Simulation summary

Calculations on Al1 N5 Sc3 Y1 (space group No. 107) with B3LYP yield a calculated lowest direct bandgap of 1.607 eV.
With PBE+D3(BJ), we obtain for Se (space group No. 152) (uniaxial strain ε = +0.5% along [0001]) a calculated lowest direct bandgap of 0.471 eV. In the lab, unstrained Se (P3221) shows a smallest direct gap of 1.95 eV (at an unstated temperature).
Calculations on Al1 Ga2 N3 (space group No. 156) (P3m1 ordering, 17% unlike pairs) with PBE yield a calculated lowest direct bandgap of 2.384 eV. In experiments on Al1 Ga2 N3 (alloy, P63mc), the band gap is 4.09 eV (film, photoluminescence peak).
Calculations on Ag1 As1 Ba1 (space group No. 194) (-3% (10-10) biaxial strain) with HSEsol yield a calculated lowest direct bandgap of 0.577 eV.
Calculations on Se2 Si1 (space group No. 72) with HSE06 yield a calculated lowest direct bandgap of 2.753 eV.
Calculations on Ti2N2O (space group Cmc21) with PBEsol yield a calculated lowest direct bandgap of 2.205 eV.
Calculations on Ga1 In3 Se4 (space group No. 156) with GW (G0W0@PBE) yield a calculated lowest direct bandgap of 0.991 eV.
With HSE06@PBE, we obtain for Bi1 In1 S2 Te1 (space group No. 44) a calculated lowest direct bandgap of 1.983 eV.
With PBEsol, we obtain for ScAlN2 (space group P-3m1) (+1.8% shear strain between [1-100] and [0001]) a calculated lowest direct bandgap of 1.249 eV.
Calculations on Al4 As1 P3 (space group No. 215) with HSEsol yield a calculated lowest direct bandgap of 1.886 eV.
Calculations on Cd2 Mg2 Se1 Te3 (space group No. 38) (uniaxial strain ε = +1% along [001]) with HSE06 yield a calculated lowest direct bandgap of 1.920 eV.
With PBEsol, we obtain for Al1 O3 Y1 (space group No. 140) a calculated lowest direct bandgap of 3.619 eV.
Calculations on NaLi2Bi3S6 (space group C2/m) (+3% biaxial strain in the (010) plane) with PBEsol yield a calculated lowest direct bandgap of 1.442 eV.
With GW (G0W0@PBE), we obtain for Al1 As1 B2 P2 (space group No. 156) (uniaxial strain ε = +2.4% along [0001]) a calculated lowest direct bandgap of 2.441 eV.
Calculations on S2 Zr1 (space group No. 29) with HSE06@PBE yield a calculated lowest direct bandgap of 2.201 eV.
With GW (G0W0@PBE), we obtain for Hf1 O4 Ti1 (space group No. 119) (+2.4% (001) biaxial strain) a calculated lowest direct bandgap of 4.224 eV.
Calculations on In2CrO6 (space group P-31m) (-1.5% uniaxial strain along [0001]) with PBEsol yield a calculated lowest direct bandgap of 0.607 eV.
Calculations on fluorite TiO2 (space group No. 225) with HSEsol yield a calculated lowest direct bandgap of 3.206 eV. Experiment gives TiO2 (anatase, I41/amd) a smallest direct gap of 3.5 eV.
With r²SCAN+D3(BJ)-ATM, we obtain for Ca1 Hf3 O9 Sr2 (space group No. 123) a calculated lowest direct bandgap of 4.572 eV.
With PBEsol, we obtain for O8 Ti1 Zr3 (space group No. 25) a calculated lowest direct bandgap of 2.716 eV.
Calculations on Ge2 Si3 Sn1 (space group No. 44) with GW (G0W0@PBE) yield a calculated lowest direct bandgap of 0.673 eV.
Calculations on a two-dimensional crystal of Se2 Ti1 (constrained to the TiS2 lattice) with PBE+rVV10L (remark: doubtful: the gap is so narrow that the bands may be crossed or inverted) yield a calculated lowest direct bandgap of 0.396 eV.
With HSE06@PBE, we obtain for Be5 Cd3 Hg3 S12 Zn1 (space group No. 157) a calculated lowest direct bandgap of 1.777 eV.
With PBEsol, we obtain for N2 W1 (space group No. 187) a calculated lowest direct bandgap of 1.412 eV.